- rhombohedral PbIn2CaBr6 (space group R3), -1.5% uniaxial strain along [0001]: HLE17 theoretical energy band gap 3.8 eV
- rhombohedral Sn3S3Se2Te (space group R3): HSE06+D3(BJ) theoretical energy band gap 1.1 eV
- IrPTe (space group P213): HSE theoretical energy band gap 1.5 eV
- orthorhombic TiHfPb2O6 (space group Imm2): PBEsol+U theoretical energy band gap 1.5 eV
- L12 Pd3V, +2.4% biaxial strain in the (111) plane, other dimensions held: r²SCAN (remark: not the ground state) theoretical energy band gap 0.0 eV
- Ba2YTaO6 (space group C2/m): LDA theoretical energy band gap 3.5 eV [expt.: Ba2YTaO6 (Fm-3m): band gap 4.6 eV (powder, diffuse reflectance)]
- YNi2GeP (space group I4mm), on the lattice of YRu2GeP: HSE12s theoretical energy band gap 0.0 eV
- MgCO3 (space group P321): B1WC theoretical energy band gap 6.6 eV
- monoclinic scandium orthovanadate (space group P2/c), at 3 GPa: optPBE-vdW theoretical energy band gap 1.8 eV [expt.: ScVO4 (I41/amd) at ambient pressure: optical gap 3.49 eV (77 K, lowest band of the luminescence excitation spectrum)]
- trigonal GeSi5C5Sn (space group P3m1), +1.6% biaxial strain in the (0001) plane, other dimensions held: HSE theoretical energy band gap 0.0 eV
- tetragonal TaAlGe (space group P4/nmm), on the lattice of MgTaGe: HISS theoretical energy band gap 0.0 eV
- orthorhombic VMo2Si6 (space group C222), on the lattice of Ti2VSi6: GGA-PBEsol theoretical energy band gap 0.0 eV